Calculated properties

crystal & symmetry & system & observed & theory & remark & highest zone-center phonon frequency [cm⁻¹] \\
\hline
BiInO$_3$ & R$\bar{3}$ & - & - & r2SCAN meta-GGA & without LO-TO splitting & 549 \\
zinc aluminum sulfide & R$\bar{3}$m & - & - & MACE-MPA-0+D3(BJ) (machine-learned potential) & without LO-TO splitting & 568 \\
KScTe$_2$ & P$\bar{3}$m1 & on the lattice of ScAgTe2 & - & GGA-PBEsol & without LO-TO splitting & 288 \\
Hg$_3$Te$_2$I$_2$ & I2$_1$3 & - & - & GGA-PBEsol & without LO-TO splitting & 173 \\
ZnPtSr & P$\bar{6}$m2 & - & - & vdW-DF-C09 & without LO-TO splitting & 202 \\
MoTaAlC & P-6m2 & - & - & GGA-PBEsol & without LO-TO splitting & 671 \\
CoFeMn$_2$Ba$_2$P$_4$ & C222 & at 9 GPa & - & r2SCAN meta-GGA & without LO-TO splitting & 466 \\
PbMgSSe & P4/mmm & on the lattice of MgCdSSe & - & PET-MAD-S 1.6 (machine-learned potential) & without LO-TO splitting & 240 \\
NaSeO$_4$ & P$\bar{1}$ & - & - & HISS & without LO-TO splitting & 1068 \\
Cu$_2$BaGeS$_3$Se & P1 & - & - & r2SCAN+D3(BJ) & without LO-TO splitting & 391 \\
β-gallium monoselenide & - & - & highest zone-centre phonon = 306.4 cm⁻¹ (hexagonal layered (beta), single crystal, Raman scattering) & PBEsol+D3(BJ) & without LO-TO splitting & 314 \\
Al4CoCuIr2 & No. 21 & - & - & PET-OMat-S (machine-learned potential) & without LO-TO splitting & 484 \\
RaN$_2$ & C2/c & - & - & HSEsol & without LO-TO splitting & 1687 \\
Al$_2$CuRu & P6$_3$mc & - & - & GGA-PBEsol & without LO-TO splitting & 376 \\
rock-salt yttrium(III) nitride & Fm$\bar{3}$m & +2.4% shear strain between [001] and [110] & - & rVV10 & without LO-TO splitting & 191 \\
MgVGe & P4/nmm & at 2 GPa & - & PET-MAD-S 1.6 (machine-learned potential) & without LO-TO splitting & 313 \\